Simulation summary

r²SCAN+rVV10 run on Ag₂CdSeSnTe₃ [Cm, monoclinic] finished: κ_lat along the a axis at 300 K from the phonon Boltzmann equation in r2SCAN = 0.80 W/m·K, component of the lattice thermal conductivity tensor along b at 300 K (DFT-r2SCAN, BTE) = 0.78 W/m·K, κL along c at 300 K (r2SCAN-BTE) = 0.66 W/m·K, phonon MFP at 50% of cumulative κL at 300 K from the Boltzmann transport equation with r2SCAN = 15.0 nm, κL (avg., isotopically pure, 300 K, r2SCAN-BTE) = 0.74 W/m·K, Γ_4ph/Γ_total of heat-carrying phonons (r2SCAN+vdW, 300 K) = 33.4 %
r²SCAN+rVV10 run on β-lead tellurite finished: κ_lat along the a axis at 300 K from the phonon Boltzmann equation in r2SCAN = 1.00 W/m·K, component of the lattice thermal conductivity tensor along b at 300 K (DFT-r2SCAN, BTE) = 1.00 W/m·K, κL along c at 300 K (r2SCAN-BTE) = 0.97 W/m·K, phonon MFP at 50% of cumulative κL at 300 K from the Boltzmann transport equation with r2SCAN = 14.4 nm, κL (avg., isotopically pure, 300 K, r2SCAN-BTE) = 0.99 W/m·K, τ_4ph⁻¹/τ_tot⁻¹ for heat-carrying modes (r2SCAN-BTE, T = 300 K) = 13.7 %
DFT (r2SCAN) run on CaHf₄N₆ [Cmcm, orthorhombic] finished: κ_lat along the a axis at 300 K from the phonon Boltzmann equation in r2SCAN = 23.09 W/m·K, component of the lattice thermal conductivity tensor along b at 300 K (DFT-r2SCAN, BTE) = 10.27 W/m·K, κL along c at 300 K (r2SCAN-BTE) = 6.86 W/m·K, phonon MFP at 50% of cumulative κL at 300 K from the Boltzmann transport equation with r2SCAN = 32.9 nm, κL (avg., isotopically pure, 300 K, r2SCAN-BTE) = 13.59 W/m·K, τ_4ph⁻¹/τ_tot⁻¹ for heat-carrying modes (r2SCAN-BTE, T = 300 K) = 5.8 %
r²SCAN+rVV10 run on chalcopyrite As₂BeSi finished: κ_lat along the a axis at 300 K from the phonon Boltzmann equation in r2SCAN = 126.89 W/m·K, component of the lattice thermal conductivity tensor along b at 300 K (DFT-r2SCAN, BTE) = 126.89 W/m·K, κL along c at 300 K (r2SCAN-BTE) = 129.43 W/m·K, phonon MFP at 50% of cumulative κL at 300 K from the Boltzmann transport equation with r2SCAN = 395.2 nm, κL (avg., isotopically pure, 300 K, r2SCAN-BTE) = 128.94 W/m·K, τ_4ph⁻¹/τ_tot⁻¹ for heat-carrying modes (r2SCAN-BTE, T = 300 K) = 13.8 %
DFT (r2SCAN) run on orthorhombic barium metasilicate finished: κ_lat along the a axis at 300 K from the phonon Boltzmann equation in r2SCAN = 2.41 W/m·K, component of the lattice thermal conductivity tensor along b at 300 K (DFT-r2SCAN, BTE) = 0.73 W/m·K, κL along c at 300 K (r2SCAN-BTE) = 0.83 W/m·K, phonon MFP at 50% of cumulative κL at 300 K from the Boltzmann transport equation with r2SCAN = 2.6 nm, κL (avg., isotopically pure, 300 K, r2SCAN-BTE) = 1.34 W/m·K, τ_4ph⁻¹/τ_tot⁻¹ for heat-carrying modes (r2SCAN-BTE, T = 300 K) = 23.1 %
r²SCAN+rVV10 run on CdTe₅Zn₄ [P3m1, trigonal] finished: κ_lat along the a axis at 300 K from the phonon Boltzmann equation in r2SCAN = 6.91 W/m·K, component of the lattice thermal conductivity tensor along b at 300 K (DFT-r2SCAN, BTE) = 6.91 W/m·K, κL along c at 300 K (r2SCAN-BTE) = 3.95 W/m·K, phonon MFP at 50% of cumulative κL at 300 K from the Boltzmann transport equation with r2SCAN = 88.2 nm, κL (avg., isotopically pure, 300 K, r2SCAN-BTE) = 6.09 W/m·K, τ_4ph⁻¹/τ_tot⁻¹ for heat-carrying modes (r2SCAN-BTE, T = 300 K) = 23.9 %
DFT (r2SCAN) run on AlInTe₄Zn [I4̄, tetragonal] finished: κ_lat along the a axis at 300 K from the phonon Boltzmann equation in r2SCAN = 4.54 W/m·K, component of the lattice thermal conductivity tensor along b at 300 K (DFT-r2SCAN, BTE) = 4.54 W/m·K, κL along c at 300 K (r2SCAN-BTE) = 5.38 W/m·K, phonon MFP at 50% of cumulative κL at 300 K from the Boltzmann transport equation with r2SCAN = 107.2 nm, κL (avg., isotopically pure, 300 K, r2SCAN-BTE) = 4.90 W/m·K, τ_4ph⁻¹/τ_tot⁻¹ for heat-carrying modes (r2SCAN-BTE, T = 300 K) = 8.8 %
DFT (r2SCAN) run on HgS₃Zn₂ [Cc, monoclinic] finished: κ_lat along the a axis at 300 K from the phonon Boltzmann equation in r2SCAN = 2.28 W/m·K, component of the lattice thermal conductivity tensor along b at 300 K (DFT-r2SCAN, BTE) = 1.67 W/m·K, κL along c at 300 K (r2SCAN-BTE) = 2.47 W/m·K, phonon MFP at 50% of cumulative κL at 300 K from the Boltzmann transport equation with r2SCAN = 59.7 nm, κL (avg., isotopically pure, 300 K, r2SCAN-BTE) = 2.14 W/m·K, τ_4ph⁻¹/τ_tot⁻¹ for heat-carrying modes (r2SCAN-BTE, T = 300 K) = 25.3 %
DFT (r2SCAN) run on BaCa₂O₃ [P3̄m1, trigonal] finished: κ_lat along the a axis at 300 K from the phonon Boltzmann equation in r2SCAN = 4.33 W/m·K, component of the lattice thermal conductivity tensor along b at 300 K (DFT-r2SCAN, BTE) = 4.33 W/m·K, κL along c at 300 K (r2SCAN-BTE) = 3.28 W/m·K, phonon MFP at 50% of cumulative κL at 300 K from the Boltzmann transport equation with r2SCAN = 9.5 nm, κL (avg., isotopically pure, 300 K, r2SCAN-BTE) = 4.00 W/m·K, τ_4ph⁻¹/τ_tot⁻¹ for heat-carrying modes (r2SCAN-BTE, T = 300 K) = 9.6 %
r²SCAN+rVV10 run on chalcopyrite copper aluminum diselenide [I4̄2d, tetragonal] finished: κ_lat along the a axis at 300 K from the phonon Boltzmann equation in r2SCAN = 6.07 W/m·K, component of the lattice thermal conductivity tensor along b at 300 K (DFT-r2SCAN, BTE) = 6.07 W/m·K, κL along c at 300 K (r2SCAN-BTE) = 6.37 W/m·K, phonon MFP at 50% of cumulative κL at 300 K from the Boltzmann transport equation with r2SCAN = 157.7 nm, κL (avg., isotopically pure, 300 K, r2SCAN-BTE) = 6.22 W/m·K, τ_4ph⁻¹/τ_tot⁻¹ for heat-carrying modes (r2SCAN-BTE, T = 300 K) = 16.5 %
r²SCAN+rVV10 run on CuInMg₂Se₄ [Cm, monoclinic] finished: κ_lat along the a axis at 300 K from the phonon Boltzmann equation in r2SCAN = 4.03 W/m·K, component of the lattice thermal conductivity tensor along b at 300 K (DFT-r2SCAN, BTE) = 4.60 W/m·K, κL along c at 300 K (r2SCAN-BTE) = 3.55 W/m·K, phonon MFP at 50% of cumulative κL at 300 K from the Boltzmann transport equation with r2SCAN = 61.3 nm, κL (avg., isotopically pure, 300 K, r2SCAN-BTE) = 4.11 W/m·K, τ_4ph⁻¹/τ_tot⁻¹ for heat-carrying modes (r2SCAN-BTE, T = 300 K) = 16.6 %
r²SCAN+rVV10 run on Mg4Te3S [P-4m2] finished: κ_lat along the a axis at 300 K from the phonon Boltzmann equation in r2SCAN = 8.75 W/m·K, component of the lattice thermal conductivity tensor along b at 300 K (DFT-r2SCAN, BTE) = 8.75 W/m·K, κL along c at 300 K (r2SCAN-BTE) = 6.19 W/m·K, phonon MFP at 50% of cumulative κL at 300 K from the Boltzmann transport equation with r2SCAN = 79.2 nm, κL (avg., isotopically pure, 300 K, r2SCAN-BTE) = 8.20 W/m·K, τ_4ph⁻¹/τ_tot⁻¹ for heat-carrying modes (r2SCAN-BTE, T = 300 K) = 14.3 %
DFT (r2SCAN) run on Cu₄MnSe₄ [I4̄2m, tetragonal] (remark: without scattering by electrons or spins; metallic, and in good metals electrons carry most of the heat; the lattice part leaves out scattering by electrons, so may be too high) finished: κ_lat along the a axis at 300 K from the phonon Boltzmann equation in r2SCAN = 3.53 W/m·K, component of the lattice thermal conductivity tensor along b at 300 K (DFT-r2SCAN, BTE) = 3.53 W/m·K, κL along c at 300 K (r2SCAN-BTE) = 3.29 W/m·K, κL (avg., isotopically pure, 300 K, r2SCAN-BTE) = 3.47 W/m·K, largest principal value of the r2SCAN BTE lattice thermal conductivity tensor at 300 K = 3.53 W/m·K
DFT (r2SCAN) run on La2GeP [Cmcm] (remark: without scattering by electrons; metallic, and in good metals electrons carry most of the heat; the lattice part leaves out scattering by electrons, so may be too high) finished: κ_lat along the a axis at 300 K from the phonon Boltzmann equation in r2SCAN = 6.77 W/m·K, component of the lattice thermal conductivity tensor along b at 300 K (DFT-r2SCAN, BTE) = 2.37 W/m·K, κL along c at 300 K (r2SCAN-BTE) = 4.93 W/m·K, κL (avg., isotopically pure, 300 K, r2SCAN-BTE) = 4.73 W/m·K, largest principal value of the r2SCAN BTE lattice thermal conductivity tensor at 300 K = 6.77 W/m·K
r²SCAN+rVV10 run on BaP₂ [P2₁/c, monoclinic] finished: κ_lat along the a axis at 300 K from the phonon Boltzmann equation in r2SCAN = 0.84 W/m·K, component of the lattice thermal conductivity tensor along b at 300 K (DFT-r2SCAN, BTE) = 0.76 W/m·K, κL along c at 300 K (r2SCAN-BTE) = 0.83 W/m·K, phonon MFP at 50% of cumulative κL at 300 K from the Boltzmann transport equation with r2SCAN = 7.5 nm, κL (avg., isotopically pure, 300 K, r2SCAN-BTE) = 0.80 W/m·K, τ_4ph⁻¹/τ_tot⁻¹ for heat-carrying modes (r2SCAN-BTE, T = 300 K) = 10.5 %
DFT (r2SCAN) run on Ruddlesden–Popper Ba₃O₇Zr₂ finished: κ_lat along the a axis at 300 K from the phonon Boltzmann equation in r2SCAN = 3.71 W/m·K, component of the lattice thermal conductivity tensor along b at 300 K (DFT-r2SCAN, BTE) = 3.71 W/m·K, κL along c at 300 K (r2SCAN-BTE) = 1.97 W/m·K, phonon MFP at 50% of cumulative κL at 300 K from the Boltzmann transport equation with r2SCAN = 3.9 nm, κL (avg., isotopically pure, 300 K, r2SCAN-BTE) = 3.14 W/m·K, τ_4ph⁻¹/τ_tot⁻¹ for heat-carrying modes (r2SCAN-BTE, T = 300 K) = 20.7 %
DFT (r2SCAN) run on Al₃CaLiN₄ [I4₁/a, tetragonal] finished: κ_lat along the a axis at 300 K from the phonon Boltzmann equation in r2SCAN = 3.58 W/m·K, component of the lattice thermal conductivity tensor along b at 300 K (DFT-r2SCAN, BTE) = 3.58 W/m·K, κL along c at 300 K (r2SCAN-BTE) = 4.94 W/m·K, phonon MFP at 50% of cumulative κL at 300 K from the Boltzmann transport equation with r2SCAN = 12.3 nm, κL (avg., isotopically pure, 300 K, r2SCAN-BTE) = 4.08 W/m·K, τ_4ph⁻¹/τ_tot⁻¹ for heat-carrying modes (r2SCAN-BTE, T = 300 K) = 13.4 %
DFT (r2SCAN) run on La₃NTe₃ [Pnma, orthorhombic] finished: κ_lat along the a axis at 300 K from the phonon Boltzmann equation in r2SCAN = 0.75 W/m·K, component of the lattice thermal conductivity tensor along b at 300 K (DFT-r2SCAN, BTE) = 1.66 W/m·K, κL along c at 300 K (r2SCAN-BTE) = 0.78 W/m·K, phonon MFP at 50% of cumulative κL at 300 K from the Boltzmann transport equation with r2SCAN = 14.4 nm, κL (avg., isotopically pure, 300 K, r2SCAN-BTE) = 1.06 W/m·K, τ_4ph⁻¹/τ_tot⁻¹ for heat-carrying modes (r2SCAN-BTE, T = 300 K) = 6.6 %
DFT (r2SCAN) run on GeO₄Sn [Cmmm, orthorhombic] finished: κ_lat along the a axis at 300 K from the phonon Boltzmann equation in r2SCAN = 35.43 W/m·K, component of the lattice thermal conductivity tensor along b at 300 K (DFT-r2SCAN, BTE) = 25.81 W/m·K, κL along c at 300 K (r2SCAN-BTE) = 38.65 W/m·K, phonon MFP at 50% of cumulative κL at 300 K from the Boltzmann transport equation with r2SCAN = 68.3 nm, κL (avg., isotopically pure, 300 K, r2SCAN-BTE) = 34.60 W/m·K, τ_4ph⁻¹/τ_tot⁻¹ for heat-carrying modes (r2SCAN-BTE, T = 300 K) = 3.6 %
DFT (r2SCAN) run on Mg₃MoN₄ [Pmn2₁, orthorhombic] finished: κ_lat along the a axis at 300 K from the phonon Boltzmann equation in r2SCAN = 40.97 W/m·K, component of the lattice thermal conductivity tensor along b at 300 K (DFT-r2SCAN, BTE) = 33.60 W/m·K, κL along c at 300 K (r2SCAN-BTE) = 42.95 W/m·K, phonon MFP at 50% of cumulative κL at 300 K from the Boltzmann transport equation with r2SCAN = 144.7 nm, κL (avg., isotopically pure, 300 K, r2SCAN-BTE) = 42.19 W/m·K, τ_4ph⁻¹/τ_tot⁻¹ for heat-carrying modes (r2SCAN-BTE, T = 300 K) = 2.5 %
DFT (r2SCAN) run on Gd₂HgO₄ [C2/m, monoclinic] (remark: without scattering by spins) finished: κ_lat along the a axis at 300 K from the phonon Boltzmann equation in r2SCAN = 6.02 W/m·K, component of the lattice thermal conductivity tensor along b at 300 K (DFT-r2SCAN, BTE) = 5.55 W/m·K, κL along c at 300 K (r2SCAN-BTE) = 5.60 W/m·K, κL (avg., isotopically pure, 300 K, r2SCAN-BTE) = 5.39 W/m·K, largest principal value of the r2SCAN BTE lattice thermal conductivity tensor at 300 K = 6.32 W/m·K
r²SCAN+rVV10 run on BeCd₄S₅ [I4̄, tetragonal] finished: κ_lat along the a axis at 300 K from the phonon Boltzmann equation in r2SCAN = 5.88 W/m·K, component of the lattice thermal conductivity tensor along b at 300 K (DFT-r2SCAN, BTE) = 5.88 W/m·K, κL along c at 300 K (r2SCAN-BTE) = 4.63 W/m·K, phonon MFP at 50% of cumulative κL at 300 K from the Boltzmann transport equation with r2SCAN = 185.0 nm, κL (avg., isotopically pure, 300 K, r2SCAN-BTE) = 5.56 W/m·K, τ_4ph⁻¹/τ_tot⁻¹ for heat-carrying modes (r2SCAN-BTE, T = 300 K) = 13.9 %
r²SCAN+rVV10 run on S₃SeZn₄ [R3m, rhombohedral] finished: κ_lat along the a axis at 300 K from the phonon Boltzmann equation in r2SCAN = 19.81 W/m·K, component of the lattice thermal conductivity tensor along b at 300 K (DFT-r2SCAN, BTE) = 19.81 W/m·K, κL along c at 300 K (r2SCAN-BTE) = 17.73 W/m·K, phonon MFP at 50% of cumulative κL at 300 K from the Boltzmann transport equation with r2SCAN = 249.7 nm, κL (avg., isotopically pure, 300 K, r2SCAN-BTE) = 20.15 W/m·K, τ_4ph⁻¹/τ_tot⁻¹ for heat-carrying modes (r2SCAN-BTE, T = 300 K) = 17.0 %
DFT (r2SCAN) run on O₁₅Ra₅Ta₄ [P3̄m1, trigonal] finished: κ_lat along the a axis at 300 K from the phonon Boltzmann equation in r2SCAN = 3.09 W/m·K, component of the lattice thermal conductivity tensor along b at 300 K (DFT-r2SCAN, BTE) = 3.09 W/m·K, κL along c at 300 K (r2SCAN-BTE) = 2.21 W/m·K, phonon MFP at 50% of cumulative κL at 300 K from the Boltzmann transport equation with r2SCAN = 25.4 nm, κL (avg., isotopically pure, 300 K, r2SCAN-BTE) = 2.80 W/m·K, τ_4ph⁻¹/τ_tot⁻¹ for heat-carrying modes (r2SCAN-BTE, T = 300 K) = 7.2 %
DFT (r2SCAN) run on germanium disulfide [Fd3̄m, cubic] finished: κ_lat along the a axis at 300 K from the phonon Boltzmann equation in r2SCAN = 5.08 W/m·K, component of the lattice thermal conductivity tensor along b at 300 K (DFT-r2SCAN, BTE) = 5.08 W/m·K, κL along c at 300 K (r2SCAN-BTE) = 5.08 W/m·K, phonon MFP at 50% of cumulative κL at 300 K from the Boltzmann transport equation with r2SCAN = 59.0 nm, κL (avg., isotopically pure, 300 K, r2SCAN-BTE) = 5.14 W/m·K, τ_4ph⁻¹/τ_tot⁻¹ for heat-carrying modes (r2SCAN-BTE, T = 300 K) = 3.2 %
DFT (r2SCAN) run on Ca3Zr2O7 [Cmc21] finished: κ_lat along the a axis at 300 K from the phonon Boltzmann equation in r2SCAN = 3.25 W/m·K, component of the lattice thermal conductivity tensor along b at 300 K (DFT-r2SCAN, BTE) = 3.82 W/m·K, κL along c at 300 K (r2SCAN-BTE) = 3.65 W/m·K, phonon MFP at 50% of cumulative κL at 300 K from the Boltzmann transport equation with r2SCAN = 34.3 nm, κL (avg., isotopically pure, 300 K, r2SCAN-BTE) = 3.58 W/m·K, τ_4ph⁻¹/τ_tot⁻¹ for heat-carrying modes (r2SCAN-BTE, T = 300 K) = 10.9 %
r²SCAN+rVV10 run on AgCdCuSiTe₄ [I4̄, tetragonal] finished: κ_lat along the a axis at 300 K from the phonon Boltzmann equation in r2SCAN = 2.06 W/m·K, component of the lattice thermal conductivity tensor along b at 300 K (DFT-r2SCAN, BTE) = 2.06 W/m·K, κL along c at 300 K (r2SCAN-BTE) = 1.73 W/m·K, phonon MFP at 50% of cumulative κL at 300 K from the Boltzmann transport equation with r2SCAN = 75.7 nm, κL (avg., isotopically pure, 300 K, r2SCAN-BTE) = 1.97 W/m·K, τ_4ph⁻¹/τ_tot⁻¹ for heat-carrying modes (r2SCAN-BTE, T = 300 K) = 20.8 %
DFT (r2SCAN) run on scandium oxide [R3̄c, rhombohedral] finished: κ_lat along the a axis at 300 K from the phonon Boltzmann equation in r2SCAN = 15.52 W/m·K, component of the lattice thermal conductivity tensor along b at 300 K (DFT-r2SCAN, BTE) = 15.52 W/m·K, κL along c at 300 K (r2SCAN-BTE) = 15.52 W/m·K, phonon MFP at 50% of cumulative κL at 300 K from the Boltzmann transport equation with r2SCAN = 50.8 nm, κL (avg., isotopically pure, 300 K, r2SCAN-BTE) = 15.53 W/m·K, τ_4ph⁻¹/τ_tot⁻¹ for heat-carrying modes (r2SCAN-BTE, T = 300 K) = 3.5 %; vs expt.: Sc2O3 (Ia-3): thermal conductivity = 16.5 W/(m K) (295 K); Sc2O3 (bixbyite, Ia-3): thermal conductivity = 16.5 W/(m K) (303 K, undoped)
DFT (r2SCAN) run on CaO₂Zn [Pnma, orthorhombic] finished: κ_lat along the a axis at 300 K from the phonon Boltzmann equation in r2SCAN = 2.60 W/m·K, component of the lattice thermal conductivity tensor along b at 300 K (DFT-r2SCAN, BTE) = 5.31 W/m·K, κL along c at 300 K (r2SCAN-BTE) = 2.86 W/m·K, phonon MFP at 50% of cumulative κL at 300 K from the Boltzmann transport equation with r2SCAN = 4.4 nm, κL (avg., isotopically pure, 300 K, r2SCAN-BTE) = 3.64 W/m·K, τ_4ph⁻¹/τ_tot⁻¹ for heat-carrying modes (r2SCAN-BTE, T = 300 K) = 16.1 %
DFT (r2SCAN) run on calcium tellurite [P2₁, monoclinic] finished: κ_lat along the a axis at 300 K from the phonon Boltzmann equation in r2SCAN = 0.70 W/m·K, component of the lattice thermal conductivity tensor along b at 300 K (DFT-r2SCAN, BTE) = 1.19 W/m·K, κL along c at 300 K (r2SCAN-BTE) = 1.27 W/m·K, phonon MFP at 50% of cumulative κL at 300 K from the Boltzmann transport equation with r2SCAN = 25.6 nm, κL (avg., isotopically pure, 300 K, r2SCAN-BTE) = 1.04 W/m·K, τ_4ph⁻¹/τ_tot⁻¹ for heat-carrying modes (r2SCAN-BTE, T = 300 K) = 14.9 %
r²SCAN+rVV10 run on 3R-zinc indium sulfide finished: κ_lat along the a axis at 300 K from the phonon Boltzmann equation in r2SCAN = 5.43 W/m·K, component of the lattice thermal conductivity tensor along b at 300 K (DFT-r2SCAN, BTE) = 5.43 W/m·K, κL along c at 300 K (r2SCAN-BTE) = 1.49 W/m·K, phonon MFP at 50% of cumulative κL at 300 K from the Boltzmann transport equation with r2SCAN = 33.8 nm, κL (avg., isotopically pure, 300 K, r2SCAN-BTE) = 4.19 W/m·K, τ_4ph⁻¹/τ_tot⁻¹ for heat-carrying modes (r2SCAN-BTE, T = 300 K) = 13.1 %
r²SCAN+rVV10 run on NiAs-type magnesium sulfide [P6₃/mmc, hexagonal] finished: κ_lat along the a axis at 300 K from the phonon Boltzmann equation in r2SCAN = 9.78 W/m·K, component of the lattice thermal conductivity tensor along b at 300 K (DFT-r2SCAN, BTE) = 9.78 W/m·K, κL along c at 300 K (r2SCAN-BTE) = 11.34 W/m·K, phonon MFP at 50% of cumulative κL at 300 K from the Boltzmann transport equation with r2SCAN = 14.4 nm, κL (avg., isotopically pure, 300 K, r2SCAN-BTE) = 10.84 W/m·K, τ_4ph⁻¹/τ_tot⁻¹ for heat-carrying modes (r2SCAN-BTE, T = 300 K) = 14.4 %